Computed values

formula; symmetry; case; functional; calculated E_gap [eV]; observed
MgCuAgZn6; Cm; -; hybrid DFT (HSE06); 0.00; -
C₃Ca₄Fe₄NP₄; I4mm, No. 107; -; hybrid DFT (HSE06); 0.00; -
CdGeLi₂S₄ (010) surface; Pmn2₁, No. 31; 13.6 Å film; HSEsol; 3.55; bulk CdGeLi2S4 (Pmn21): band gap 3.05 eV (powder, diffuse reflectance)
C₂TaV; -; (100) slab, about 13 Å thick; hybrid DFT (HSE06); 0.00; -
L12 Pd₃Sn (311) surface; Pm3̄m, No. 221; 3.6 Å film; DFT (PBEsol); 0.00; -
Ba₅Mg (100) surface; C2/m, No. 12; 13.6 Å film; hybrid DFT (HSE06); 0.00; -
AlBiNi₂Ti₂ (110) surface; I4̄2d, No. 122; 4.1 Å film; SOGGA; 0.00; -
AgAs₂Cs₄Cu; C2/m, No. 12; -; hybrid DFT (HSE06); 1.69; -
MgNbZn₂ (110) surface; P4/mmm, No. 123; 4.1 Å film; hybrid DFT (HSE06); 0.00; -
Cd₃Hg₂S₄Se (100) surface; I4̄m2, No. 119; 8.3 Å film; HISS; 2.12; -
Pt₂SnY (101̄0) surface; P6₃/mmc, No. 194; 11.7 Å film; DFT (r2SCAN); 0.00; -
InScSe₃Zn; P2₁/m, No. 11; -; N12; 0.90; -
Au₂NiSn₄ (001) surface; C2/m, No. 12; 5.8 Å film; DFT (PBEsol); 0.00; -
Au₂Ca₂GaMg₃; Cm, No. 8; -; hybrid DFT (HSE06); 0.00; -
ordered Ta₀.₅Nb₀.₅Mo (010) surface; Cmm2, No. 35; 4.6 Å film; rev-vdW-DF2; 0.00; -
Mg2Cd2PdPtCu6; R3m; -; DFT (r2SCAN); 0.00; -
Au₃C₆KNa₂; C2/m, No. 12; -; DSH; 3.08; -
AuFe₂Pd₈ (001) surface; C2/m, No. 12; 11.8 Å film; DFT (r2SCAN); 0.00; -
ZnTe; P63mc; (10-10) surface, 11.1 Å film; HSE06@PBE; 2.12; bulk ZnTe (F-43m): band gap 2.3 eV (300 K)
CoFe₃Ni (110) surface; P4mm, No. 99; 3.5 Å film; hybrid DFT (HSE06); 0.00; -
La₂SbTe₃; P4/nmm, No. 129; -; hybrid DFT (HSE06); 0.00; -
AgIn₄Rh₅ (101) surface; P4/mmm, No. 123; 9.4 Å film; HSE12s; 0.00; -
Cd₂OTe (110) surface; I4̄2d, No. 122; 4.1 Å film; DFT (PBEsol); 1.89; -
Sc5Se4S; Immm; (010) surface, 8.0 Å film; hybrid DFT (HSE06); 0.00; -
CNbRuZr (112̄0) surface; P6̄m2, No. 187; 7.8 Å film; HSE12s; 0.00; -
Se₅TaV; Pmn2₁, No. 31; -; HSE06+D3; 1.18; -
D019 Co₃Pt; -; -; PBEsol+DMFT; 0.00; -
YNi4Sn6; I-42m; -; DFT (r2SCAN); 0.00; -
B₄C₄CaSr; I422, No. 97; -; DFT (PBEsol); 0.36; -
Al₃O₆Y (100) surface; C2/c, No. 15; 9.6 Å film; HSE12s; 4.24; -
Ru2Co; P-3m1; -; hybrid DFT (HSE06); 0.00; -
Sc₂TiZn₃ (110) surface; P4/mmm, No. 123; 9.1 Å film; hybrid DFT (HSE06); 0.00; -